Calculated properties

DFT (r2SCAN) gives HfTiZr2O2 (Pm, #6) (ordering with Pm symmetry, 46% of pairs unlike) a lattice constant a of 5.120 Å, a lattice constant b of 3.184 Å, a lattice constant c of 5.495 Å, a density of 8.173 g/cm³ and a mean distance to the nearest neighbour of 2.243 Å.
r2SCAN+rVV10 predicts that Tl2SnF2Cl4 (C2/m) (+2% biaxial strain in the (001) plane) has a lattice constant a of 9.192 Å, a lattice constant b of 10.05 Å, a lattice constant c of 6.614 Å, a density of 5.312 g/cm³, a mean distance to the nearest neighbour of 2.392 Å and a shortest distance from Tl to its first shell of neighbours of 2.899 Å.
DFT-PBEsol gives HgGeSe (Pmn21, #31) ((001)-plane biaxial strain: +2.4%) a lattice constant a of 3.834 Å, a lattice constant b of 7.279 Å, a lattice constant c of 5.553 Å, a density of 7.547 g/cm³, a mean distance to the nearest neighbour of 2.753 Å and a shortest distance from Ge to its first shell of neighbours of 2.600 Å.
In the lab, C6Cl4O2 (P21/c) shows a = 8.575, b = 5.69, c = 8.7 Å (single crystal, 100 K, single-crystal X-ray diffraction, on the paper's own axes). r2SCAN+D3(BJ) predicts that C6Cl4O2 (P21/c, #14) has a lattice constant a of 8.515 Å, a lattice constant b of 5.625 Å, a lattice constant c of 8.661 Å, a density of 2.049 g/cm³, a mean distance to the nearest neighbour of 1.418 Å and a β of the conventional cell of 106.1 °.
DFT-PBEsol gives Ni3Cu (Pmmn, #59) a lattice constant a of 4.054 Å, a lattice constant b of 4.923 Å, a lattice constant c of 4.254 Å, a density of 9.371 g/cm³ and a mean distance to the nearest neighbour of 2.446 Å.
DFT-PBEsol gives AuPTe (Cm) (-2.4% uniaxial strain along [010]) a lattice constant a of 7.342 Å, a lattice constant b of 3.800 Å, a lattice constant c of 4.656 Å, a density of 9.090 g/cm³, a mean distance to the nearest neighbour of 2.474 Å and a shortest distance from Au to its first shell of neighbours of 2.437 Å.
DFT (r2SCAN) predicts that Al4Se4TeS (Pmm2) has a lattice constant a of 7.136 Å, a lattice constant b of 7.139 Å, a lattice constant c of 11.01 Å, a density of 3.454 g/cm³, a mean distance to the nearest neighbour of 2.369 Å and a shortest distance from Al to its first shell of neighbours of 2.220 Å.
Experimentally, KNbO3 (Amm2) has a = 4.007 Å (perovskite, on the paper's own axes) and a density of 4.59 g/cm³ (298 K). hybrid DFT (HSE06) predicts that orthorhombic potassium metaniobate has a lattice constant a of 3.946 Å, a lattice constant b of 5.714 Å, a lattice constant c of 5.746 Å, a density of 4.615 g/cm³, a mean distance to the nearest neighbour of 2.057 Å and a shortest distance from Nb to its first shell of neighbours of 1.853 Å.
Experiment gives C6H6S6 (P21/c) a = 8.111, b = 6.146, c = 10.242 Å (293 K, X-ray diffraction, on the paper's own axes). HSE06+D3 predicts that C6H6S6 (P21/c, #14) (uniaxial strain ε = +2.4% along [010]) has a lattice constant a of 8.081 Å, a lattice constant b of 6.309 Å, a lattice constant c of 10.23 Å, a density of 1.760 g/cm³, a mean distance to the nearest neighbour of 1.311 Å and a shortest distance from C to its first shell of neighbours of 1.084 Å.
DFT (r2SCAN) gives Ti6In2N (P-3m1, #164) a lattice constant a of 5.932 Å, a lattice constant c of 4.793 Å, a density of 6.035 g/cm³, a mean distance to the nearest neighbour of 2.274 Å, a shortest distance from Ti to its first shell of neighbours of 2.080 Å and a longest distance from Ti to its first shell of neighbours of 2.080 Å.
DFT (r2SCAN) predicts that Y9In3O2 (P-3m1, #164) has a lattice constant a of 6.806 Å, a lattice constant c of 8.368 Å, a density of 5.820 g/cm³, a mean distance to the nearest neighbour of 2.614 Å, a shortest distance from Y to its first shell of neighbours of 2.363 Å and a longest distance from Y to its first shell of neighbours of 2.428 Å.
r2SCAN+rVV10 predicts that Ti4MoWSe2Te10 (Cm, #8) (uniaxial strain ε = -3% along [010]) has a lattice constant a of 14.03 Å, a lattice constant b of 10.58 Å, a lattice constant c of 6.345 Å, a density of 6.823 g/cm³, a mean distance to the nearest neighbour of 2.646 Å and a shortest distance from Te to its first shell of neighbours of 2.721 Å.
DFT (r2SCAN) predicts that Mo3W3Si2 (R32, #155) ((0001)-plane biaxial strain: +2%) has a lattice constant a of 7.067 Å, a lattice constant c of 8.343 Å, a density of 12.36 g/cm³, a mean distance to the nearest neighbour of 2.533 Å, a shortest distance from W to its first shell of neighbours of 2.469 Å and a longest distance from W to its first shell of neighbours of 3.048 Å.
hybrid DFT (HSE06) gives Sc3In2Ga2N7 (R3m, #160) a lattice constant a of 3.175 Å, a lattice constant c of 53.48 Å, a density of 6.422 g/cm³ and a mean distance to the nearest neighbour of 2.215 Å.
DFT (r2SCAN) gives BaZrPd2Sb2 (P-3m1, #164) ((0001)-plane biaxial strain: +1.5%) a lattice constant a of 4.650 Å, a lattice constant c of 8.131 Å, a density of 7.470 g/cm³, a mean distance to the nearest neighbour of 2.915 Å, a shortest distance from Sb to its first shell of neighbours of 2.764 Å and a longest distance from Sb to its first shell of neighbours of 3.528 Å.
hybrid DFT (HSE06) gives Cd3HgS4 (Amm2, #38) ((010)-plane biaxial strain: +1.5%) a lattice constant a of 4.259 Å, a lattice constant b of 9.934 Å, a lattice constant c of 10.33 Å, a density of 5.063 g/cm³, a mean distance to the nearest neighbour of 2.535 Å and a shortest distance from Hg to its first shell of neighbours of 2.540 Å.
HSE06+D3 predicts that α-oxygen (C2/m, #12) (uniaxial strain ε = -1% along [010]) (remark: doubtful: two programs disagree under rVV10) has a lattice constant a of 6.090 Å, a lattice constant b of 3.399 Å, a lattice constant c of 4.311 Å and a mean distance to the nearest neighbour of 1.209 Å.
Experiment gives RbYbSe2 (R-3m) a = 4.137, c = 23.643 Å (single crystal, 200 K, single-crystal X-ray diffraction). hybrid DFT (HSE06) predicts that RbYbSe2 (R-3m, #166) (remark: doubtful: two programs disagree under PBEsol) has a lattice constant a of 4.150 Å, a mean distance to the nearest neighbour of 2.986 Å, a shortest distance from Se to its first shell of neighbours of 2.840 Å and a longest distance from Se to its first shell of neighbours of 2.840 Å.
In the lab, MoO3 (P21/c) shows a = 7.425 Å (neutron powder diffraction, on the paper's own axes). In the lab, MoO3 (molybdite, Pnma) at ambient pressure shows a density of 4.709 g/cm³ (X-ray density). DFT (r2SCAN) predicts that beta′-molybdic oxide (P21/c, #14) (at a pressure of 4.5 GPa) has a lattice constant a of 7.216 Å, a lattice constant b of 7.235 Å, a lattice constant c of 10.12 Å, a density of 4.928 g/cm³, a mean distance to the nearest neighbour of 1.756 Å and a shortest distance from Mo to its first shell of neighbours of 1.736 Å.
In experiments on C6H4S4 (P-1), a = 8.31, b = 12.78, c = 7.958 Å (100 K, X-ray diffraction, on the paper's own axes). r2SCAN+D3(BJ) predicts that C6H4S4 (P-1, #2) (at a pressure of 2 GPa) has a lattice constant a of 7.414 Å, a lattice constant b of 8.118 Å, a lattice constant c of 12.26 Å, a density of 1.924 g/cm³, a mean distance to the nearest neighbour of 1.304 Å and a shortest distance from C to its first shell of neighbours of 1.077 Å.
Experiment gives MoN (hexagonal) a density of 9.2 g/cm³ (298 K). DFT (r2SCAN) gives molybdenum mononitride (P63/mmc, #194) a lattice constant a of 2.850 Å, a lattice constant c of 11.41 Å, a density of 9.103 g/cm³, a mean distance to the nearest neighbour of 2.159 Å and a shortest distance from Mo to another atom of 2.140 Å.
DFT-PBEsol gives TaMn2Ga (P4/mmm) (+1.2% biaxial strain in the (001) plane) a lattice constant a of 4.119 Å, a lattice constant c of 3.100 Å, a density of 11.38 g/cm³, a mean distance to the nearest neighbour of 2.578 Å, a shortest distance from Ta to its first shell of neighbours of 2.578 Å and a longest distance from Ta to its first shell of neighbours of 3.100 Å.
HSE06+D3 gives chlorine azide (Cmc21, #36) (at a pressure of 4 GPa) a lattice constant a of 5.314 Å, a lattice constant b of 11.21 Å, a lattice constant c of 3.856 Å, a density of 2.240 g/cm³, a mean distance to the nearest neighbour of 1.301 Å and a shortest distance from Cl to its first shell of neighbours of 1.713 Å.
r2SCAN+rVV10 predicts that PdS6Br2 (P-1) (+0.5% uniaxial strain along [001]) has a lattice constant a of 4.252 Å, a lattice constant b of 7.246 Å, a lattice constant c of 7.738 Å, a density of 3.582 g/cm³, a mean distance to the nearest neighbour of 2.177 Å and a shortest distance from S to its first shell of neighbours of 2.041 Å.
When unstrained PtO2 (P-3m1) is measured, the density is 10.2 g/cm³. DFT (r2SCAN) predicts that PtO2 (Pa-3) (+1.2% biaxial strain in the (111) plane) has a lattice constant a of 4.960 Å, a density of 12.37 g/cm³, a mean distance to the nearest neighbour of 2.021 Å, a shortest distance from O to its first shell of neighbours of 2.016 Å, a longest distance from O to its first shell of neighbours of 2.039 Å and a strain normal to the (111) plane of -0.760 %.
DFT (r2SCAN) gives WMo2CrC4 (Pmm2) (Pmm2 order with 22% unlike pairs) a lattice constant a of 2.880 Å, a lattice constant b of 5.555 Å, a lattice constant c of 4.962 Å, a density of 9.953 g/cm³ and a mean distance to the nearest neighbour of 2.139 Å.
DFT-PBEsol predicts that PuCo2Si2 (Fmmm, #69) (uniaxial strain ε = +0.75% along [100]) has a lattice constant a of 5.428 Å, a lattice constant b of 5.396 Å, a lattice constant c of 9.715 Å, a density of 9.759 g/cm³, a mean distance to the nearest neighbour of 2.398 Å and a shortest distance from Si to its first shell of neighbours of 2.256 Å.
DFT (r2SCAN) predicts that Pb2Hf2ZrO8 (C2/m, #12) (at a pressure of 15 GPa) has a lattice constant a of 11.39 Å, a lattice constant b of 6.271 Å, a lattice constant c of 5.431 Å, a density of 9.063 g/cm³, a mean distance to the nearest neighbour of 2.080 Å and a shortest distance from O to its first shell of neighbours of 2.004 Å.
r2SCAN+rVV10 predicts that OsS2Br12 (C2/m, #12) (at a pressure of 0.5 GPa) has a lattice constant a of 13.73 Å, a lattice constant b of 11.11 Å, a lattice constant c of 6.188 Å, a density of 4.499 g/cm³, a mean distance to the nearest neighbour of 2.346 Å and a shortest distance from S to its first shell of neighbours of 2.198 Å.
DFT (r2SCAN) predicts that Ba2Mn2Rh2As3P (C2) (at 4.5 GPa) has a lattice constant a of 5.648 Å, a lattice constant b of 12.18 Å, a lattice constant c of 5.652 Å, a density of 7.230 g/cm³, a mean distance to the nearest neighbour of 2.501 Å and a shortest distance from Rh to its first shell of neighbours of 2.250 Å.
DFT (r2SCAN) predicts that Ag2Cu2Al (Imm2) (-3% uniaxial strain along [100]) has a lattice constant a of 2.800 Å, a lattice constant b of 3.636 Å, a lattice constant c of 14.12 Å, a density of 8.539 g/cm³, a mean distance to the nearest neighbour of 2.661 Å and a shortest distance from Al to its first shell of neighbours of 2.607 Å.
hybrid DFT (HSE06) predicts that PbGe3SSe3 (Cm) (-0.75% uniaxial strain along [010]) has a lattice constant a of 14.49 Å, a lattice constant b of 3.948 Å, a lattice constant c of 6.944 Å, a density of 5.884 g/cm³, a mean distance to the nearest neighbour of 2.631 Å and a shortest distance from Se to its first shell of neighbours of 2.563 Å.